1. cubic antiperovskite Ca$_3$SnO: DFT-LDA ΔH$_f$ -1.88 eV/atom
2. Zr$_2$Pt$_6$B (No. 225): HSE near-Fermi-level density of states (DOS, window half-width ≈ 0.2 eV) 0.901 states/eV per atom
3. C$_{10}$H$_{11}$NTe (No. 2), at p = 4 GPa: r2SCAN+D3(BJ) average volume per atom 8.6 A^3/atom [measured: C10H11NTe (P-1) at ambient pressure: volume = 11.24 Å³/atom (294 K, diffraction)]
4. tetragonal TiRh, uniaxially strained by +1.5% along [001]: PET-MAD-S 1.6 (machine-learned potential) average volume per atom 14.9 A^3/atom [measured: unstrained TiRh (P4/mmm): volume = 14.95 Å³/atom (diffraction)]
5. ordered AlP$_{0.2}$As$_{0.4}$Sb$_{0.4}$ (No. 119): rSCAN theoretical direct band gap 1.198 eV
6. TiCo$_4$Ge$_3$ (No. 139), (001) in-plane biaxial strain of -1.2%: GGA-PBEsol magnetic moment per atom 0.31 μ_B/atom
7. B$_8$P$_6$SbAs (No. 38), uniaxially strained by -3.6% along [001]: TM electron band mass 0.29 m0
8. Rh4Au2Ni5 (P-1): MACE-MPA-0 (machine-learned potential) ΔH$_f$ 0.11 eV/atom
9. Hf$_4$WIn$_3$ (No. 123): MACE-MPA-0 (machine-learned potential) lowest optical-branch frequency at the BZ center (negative for an imaginary mode) 50.07 cm^-1
10. In$_7$P$_2$As$_4$Sb (No. 160): GFN1-xTB (tight binding) average volume per atom 28.4 A^3/atom
11. ordered GeS$_{0.2}$Se$_{0.6}$Te$_{0.2}$ (No. 107): LAK electron band mass 0.21 m0
12. B2 uranium arsenide: DFT-LDA bulk modulus B 117 GPa [measured: bulk modulus = 121.6 GPa (8-coordinate, high-pressure phase)]